Computed values

r²SCAN gives tetragonal Fr2KScBr2Cl4 (I4/mmm) a volume per atom of 34.9 Å^3/atom.

GGA-PBEsol predicts that monoclinic K3Mg2BiO6 (C2/m) has a formation energy per atom of -1.80 eV atom⁻¹.

GGA-PBEsol predicts that fergusonite LaNbO4 (C2/c) (-1% biaxial strain in the (010) plane) has a computed energy band gap of 3.59 eV. In experiments on unstrained LaNbO4 (monoclinic fergusonite, C2/c), the band gap is 4.35 eV (powder, UV-vis diffuse reflectance).

GGA-PBEsol gives tetragonal ScSnTe (P4/nmm) (under an applied pressure of 2 GPa) a D(E) averaged from about 0.2 eV below to about 0.2 eV above EF of 0.490 states/eV per atom.

HISS predicts that Cd3Zn2STe4 (Cm) (-1.2% biaxial strain in the (010) plane) has a computed minimum direct energy gap of 2.121 eV, an E(ε) − E(0) of 2.423 meV atom⁻¹ and an average of the two in-plane principal stresses (tension taken as positive) of -1.083 GPa.

r²SCAN predicts that Sc2InGa2N5 (C2/m) has a mean bond length at the Ga site for 6-fold coordination of 2.173 Å.

GGA-PBEsol predicts that hexagonal KTaSe2 (P-6m2) has a harmonic mean of the directional hole effective masses of 0.649 m₀, a modulus of rigidity (Hill average) of 39.10 GPa, an E_Hill of 98.03 GPa, an elastic constant C11 of 124.7 GPa and an elastic constant C12 of 43.45 GPa.

PET-OMAD-S (machine-learned potential) gives rhombohedral PdNiSi4 (R-3m) a volume per atom of 14.5 Å^3/atom.

PET-OMat-S (machine-learned potential) gives tetragonal W3Cu2 (I4/mmm) a volume per atom of 14.6 Å^3/atom.

SevenNet-0 (machine-learned potential) gives cubic MgZrPtAg (F-43m) a frequency of the lowest Γ-point optical mode (negative values denote imaginary frequencies) of 56.88 cm^-1.

G0W0+BSE predicts that tetragonal SrGeN2 (I-42d) has a RI at 589 nm (incl. excitons) of 2.427.

GGA-PBEsol predicts that orthorhombic Ta5Pd (Cmmm) has a frequency of the lowest Γ-point optical mode (negative values denote imaginary frequencies) of 92.91 cm^-1.